DFT results

Al₂CoIr, (110) slab, about 10 Å thick, with Ge for the outermost Al
functional: r2SCAN
N(E) within ~0.2 eV of E_F: 0.303 states/eV per atom

Ag₅SrSe₄ (100) surface (Immm), 6.3 Å film
functional: HSE06
N(E) within ~0.2 eV of E_F: 0.159 states/eV per atom

V₂Ti₂C₃ (010) surface (C2/m), 6.0 Å film
functional: PBEsol
N(E) within ~0.2 eV of E_F: 0.675 states/eV per atom
spin polarisation near the Fermi level: 16.83 %
largest single-site spin moment (m_max): 0.600 Bohr magnetons

6H-ZnS
functional: HSE06
calculated largest E_g near the Fermi energy: 3.421 eV
calculated highest occupied to lowest unoccupied eigenvalue gap: 3.421 eV
measured: band gap = 3.84 eV (6H)

CdMo₄GeC₂ (Amm2)
functional: r2SCAN
N(E) within ~0.4 eV of E_F: 0.499 states/eV per atom

Na₂KP (100) surface (Pmmn), 9.8 Å film
functional: PBEsol+D3(BJ)
valence band maximum below the vacuum level: 2.60 eV

BiTaLi₂O₆ (R3), substitutional titanium impurity at the tantalum site, 1 in 4
functional: TASK
total spin magnetic moment of the cell: 1 Bohr magnetons
largest single-site spin moment (m_max): 0.225 Bohr magnetons

Sr₂SeBr₂ (R3̄m), two-dimensional (2D) nanosheet, 1 layer
functional: r2SCAN+D3(BJ)
cleavage energy E_cl: 0.17 J/m²

chalcopyrite GaCuTe₂, substitutional vanadium impurity at the copper site, 1 in 10
functional: HSEsol
remark: doubtful
calculated largest E_g near the Fermi energy: 0.680 eV
measured: undoped GaCuTe2 (chalcopyrite, I-42d): band gap = 1.23 eV

BiSr₅As₂ (I4/mcm), neutral strontium vacancy (3-fold site), 32-atom cell, from the pure elements
functional: optB88-vdW
remark: doubtful: it includes the strain energy of another functional's geometry
formation enthalpy: 1.80 eV

ordered Sn₀.₃₁₂₅Ge₀.₅₆₂₅Si₀.₁₂₅ (Cm), neutral tin vacancy (site 5 of 5), 48-atom cell
functional: LDA
N(E) within ~0.4 eV of E_F: 0.177 states/eV per atom

RhZrAs (F4̄3m), neutral rhodium self-interstitial, 24-atom cell
functional: WC
total spin magnetic moment of the cell: 1 Bohr magnetons
largest single-site spin moment (m_max): 0.460 Bohr magnetons

Ta₂CS₂, neutral sulfur vacancy in a sheet, 35-atom cell, from the pure elements
functional: r2SCAN+SOC
formation enthalpy: 2.30 eV

Al₇P₅As₂ (R3m)
functional: PBEsol
calculated largest E_g near the Fermi energy: 1.101 eV
calculated highest occupied to lowest unoccupied eigenvalue gap: 1.101 eV

CrMn₂GeS₆ (R3), neutral lithium interstitial, 30-atom cell
functional: r2SCAN
N(E) within ~0.4 eV of E_F: 0.299 states/eV per atom
spin polarisation near the Fermi level: 53.98 %
total spin magnetic moment of the cell: 31.89 Bohr magnetons
largest single-site spin moment (m_max): 4.062 Bohr magnetons

WNb₄Si₃ (100) surface (I4/mcm), 9.9 Å film
functional: MACE-MPA-0 (machine-learned potential)
E_surf: 2.40 J/m²

Mo₃ZrHf₂N₆ (101̄0) surface (P6̄2m), 8.8 Å film
functional: vdW-DF-C09
remark: doubtful: it includes the strain energy of another functional's geometry
E_surf: 2.76 J/m²

Fe2P (Pnma), (001) surface, 12.9 Å film
functional: PET-OMat-S (machine-learned potential)
E_surf: 2.07 J/m²

8H-SiC (P63mc), Br substituting for C (site 3 of 4), 12.5% Br
functional: LDA
calculated highest occupied to lowest unoccupied eigenvalue gap: 0.000 eV

Au5Cu4, (001) film, about 7 Å thick, with Zn for the outermost Au
functional: r2SCAN
remark: doubtful
N(E) within ~0.2 eV of E_F: 0.362 states/eV per atom

EuGe2-type BaSi₂
functional: mBEEF
N(E) within ~0.4 eV of E_F: 0.229 states/eV per atom

tetragonal TiSrO₃, substitutional calcium impurity at the titanium site, 1 in 8
functional: HSE06
calculated largest E_g near the Fermi energy: 2.743 eV
calculated highest occupied to lowest unoccupied eigenvalue gap: 0.000 eV
total spin magnetic moment of the cell: 2 Bohr magnetons
largest single-site spin moment (m_max): 0.346 Bohr magnetons
measured: undoped TiSrO3 (perovskite, I4/mcm): band gap = 3.26 eV (single crystal, 3 K, optical absorption)

Au₃Mn, (0001) slab, about 9 Å thick, with Pd for the outermost Au
functional: HSE06
net spin moment: 1.22 μB per atom

Sr3CaAu2P2 (Cm)
functional: HSE06
mass density: 5.046 g/cc
average distance from each atom to its closest neighbor: 3.022 Å
lattice parameter a: 15.16 Å
unit-cell edge length b: 4.391 Å
unit-cell parameter c: 7.601 Å
angle β between the conventional lattice vectors a and c: 99.30 °